DFT results

With HSE06, we obtain for BaV3O8 in P21/m a lattice constant a of 7.454 Å, a lattice constant b of 5.526 Å, a lattice constant c of 8.301 Å and a β of the conventional cell of 107.3 °. When it is measured, a = 7.432, b = 5.549, c = 8.2 Å (monoclinic, powder XRD, on the paper's own axes).
With vdW-DF3-opt1, we obtain for a Ba substitutional in Nb (with 6.25% barium) a density of states within about 0.4 eV of the Fermi level of 1.303 states/eV per atom.
With SCAN+rVV10, we obtain for a (112̄0) slab of LiBaAlF₆ in P312 (5.1 Å thin film) a computed band gap of 7.08 eV.
With PBEsol, we obtain for a Mo-on-W substitution (site 2 of 4) in W₄Ni₃ in P1 (substituted fraction x = 1/16) a lattice constant a of 2.636 Å, a lattice constant b of 5.981 Å, a lattice constant c of 6.623 Å, a mean distance from the doped site to its 12 nearest neighbours of 2.678 Å and a change in volume per atom of -0.150 %.
With MACE-MPA-0 (machine-learned potential), we obtain for a (100) slab of NiSi in Pmmn (8.8 Å thin film) (remark: doubtful) a surface energy of 1.66 J/m2.
With WC, we obtain for a (100) slab of Sc₂In₃GaN₆ in C2/m (14.4 Å thin film) (remark: doubtful: it includes the strain energy of another functional's geometry) a surface energy of 1.97 J/m2.
Calculations on a neutral Ca vacancy in CaLaAgSe3 in P21/m (24-atom cell, from the pure elements) with r²SCAN+D4 (remark: doubtful: it includes the strain energy of another functional's geometry) yield a defect formation energy of 6.11 eV.
Calculations on Al substituting for Ge (site 1 of 2) in Ba4Ge2O in P21/m (1 in 8) with WC yield a density of states within about 0.4 eV of the Fermi level of 0.421 states/eV per atom.